DFT results

formula & symmetry & system & experiment & method & remark & result \\
\hline
La2NiCu3 & Pmm2 & - & - & HSEsol & - & density of states within about 0.2 eV of the Fermi level 0.555 states/eV per atom \\
Zr$_{3}$Sc$_{3}$Ru$_{2}$Pt$_{4}$ & I4/mmm, #139 & - & - & LDA & - & volume 16.9 Å³ per atom \\
LiBSnO$_{4}$ & I$\bar{4}$, #82 & - & - & MACE-MPA-0+D3(BJ) (machine-learned potential) & - & formation energy -2.17 eV per atom \\
Mg5S4Se & R3m & - & - & HISS & - & calculated smallest direct gap 4.238 eV \\
CuAu-I-type PtMn & - & -0.8% uniaxial strain along [001] & unstrained PtMn (P4/mmm): volume = 14.66 Å³/atom (diffraction) & MACE-MPA-0 (machine-learned potential) & - & volume 15.0 Å³ per atom \\
ordered ZnSe$_{0.6}$Te$_{0.4}$ & R3m, #160 & - & - & PBEsol & - & volume 24.5 Å³ per atom \\
Au & - & - & volume = 16.88 Å³/atom (293 K, diffraction) & AM05 & - & volume 16.9 Å³ per atom \\
AlSiTe$_{3}$ & C2/m, #12 & +1.5% biaxial strain in the (001) plane, other dimensions held & - & rVV10 & - & energy relative to the unstrained cell 4.646 meV/atom; mean in-plane stress, positive in tension 1.592 GPa \\
VWRhNi & Pmmm & on the lattice of VWRhPt & - & HSE12 & doubtful & lowest optical phonon at the zone centre (negative if imaginary) 104.0 cm⁻¹ \\
NaInSe$_{2}$ & P$\bar{3}$m1, #164 & -1% biaxial strain in the (0001) plane & - & r2SCAN & without LO-TO splitting & highest zone-center phonon 218 cm⁻¹ \\
CaSc$_{2}$In$_{3}$ & P2/m, #10 & - & - & HISS & - & calculated band gap 0.00 eV \\
TaAlW2 & Fm-3m & - & - & LAK & - & volume 16.6 Å³ per atom \\